When Bi substituting for Pb in rock-salt PbSe (Fm-3m) (1 in 16) is calculated with PBEsol (remark: doubtful: it includes the strain energy of another functional's geometry), the substitutional energy is 0.73 eV.

We ran PBEsol on In₂NP(11-20) (P3m1, no. 156) (slab thickness = 7.6 Å) and found that its average distance from each atom to its closest neighbor is 2.202 Å, its slab thickness between the outermost nuclei is 6.896 Å and its smallest interatomic separation is 2.060 Å.

We ran PBE on a neutral Bi vacancy (V_Bi) in BiFe₂AlO₆ (R3, no. 146) (40 atoms per supercell, pure elements as reference) (remark: doubtful) and found that its E_form is 1.75 eV.

We ran HSE06 on Hf₂TiSiO₈ (Imm2, no. 44) (remark: doubtful: it includes the strain energy of another functional's geometry) and found that its mixing enthalpy with respect to Immm TiSi₃O₈ and Immm Hf₃TiO₈ is 64.21 meV/atom.

We ran PBEsol on AlGa3O6 (Cm) and found that its mixing enthalpy with respect to C2/m Ga₂O₃ and C2/m Al₂O₃ is -3.955 meV/atom.

When wolframite-type manganese(II) tungstate(001) (slab thickness = 10.0 Å) is calculated with PBE+U, the E_vac − E_CBM is 4.17 eV.

When a two-dimensional structure of CdHgPCl (R3m, no. 160) (layer number N = 1) is calculated with PBE+D3(BJ), the average distance from each atom to its closest neighbor is 2.550 Å, the thickness excluding van der Waals radii is 3.762 Å and the unit-cell parameter a is 4.305 Å.

When GeSi₂N₄(010) (P2₁/m, no. 11) (slab thickness = 5.9 Å) is calculated with PBE, the E_vac − E_CBM is 4.36 eV.

When Sc₂In₂AlN₅ (C2/m, no. 12) is calculated with MACE-MPA-0 (machine-learned potential), the mean atomic volume is 11.6 A^3/atom.

We ran SevenNet-0 (machine-learned potential) on Ge at the Al position (Ge_Al) in ordered Ga₀.₅Al₀.₅N (Pmc2₁, no. 26) (sublattice concentration 1/8) and found that its substitutional energy is 2.81 eV.

As measured, AlSb (F-43m) has a shear modulus of 33 GPa (polycrystal, 298 K), a Young's modulus of 83 GPa (polycrystal, 298 K), a C11 of 89.4 GPa (cubic ZnS structure), a C12 of 44.3 GPa (cubic ZnS structure), a C44 of 41.55 GPa (sphalerite, 300 K, ultrasonic wave propagation) and a Poisson's ratio of 0.33 (zincblende). When zinc blende aluminum antimonide is calculated with MACE-MPA-0 (machine-learned potential), the shear modulus (VRH average) is 25.00 GPa, the polycrystalline Young's modulus (Hill) is 64.92 GPa, the elastic constant C11 is 76.27 GPa, the elastic constant C12 is 42.36 GPa, the elastic constant C44 is 32.43 GPa and the Poisson's ratio (Voigt–Reuss–Hill average) is 0.298.

We ran PBE on the (100) surface plane of RhO₂ (rhodium dioxide) (P4₂/mnm, no. 136) (slab thickness = 11.2 Å) and found that its electron work function is 6.36 eV.

We ran PBEsol on ordered Cs₀.₂₅K₀.₇₅(110) (P4/mmm, no. 123) (slab thickness = 7.6 Å) and found that its average distance from each atom to its closest neighbor is 4.486 Å, its slab thickness between the outermost nuclei is 4.788 Å and its smallest interatomic separation is 4.365 Å.

When undoped Cd2ZnSe3 (alloy, P63mc) is measured, the band gap is 1.99 eV (295 K, photoluminescence). When Mg at the Zn position (Mg_Zn) (site 2 of 2) in Cd₂ZnSe₃ (P3m1, no. 156) (sublattice concentration 1/6) is calculated with r2SCAN0, the computed maximum gap around the Fermi energy is 2.770 eV and the computed gap between the highest occupied and lowest unoccupied levels is 2.770 eV.

When YAuH₂O₄ (Pm, no. 6) is calculated with PBE, the DOS near EF (about ±0.4 eV) is 0.322 states/eV per atom.

When CoCu (P6₃/mmc, no. 194) is calculated with PBE, the unit-cell parameter a is 2.495 Å, the c-axis lattice parameter is 8.473 Å, the density is 8.906 g cm⁻³, the average distance from each atom to its closest neighbor is 2.495 Å and the smallest interatomic separation is 2.495 Å.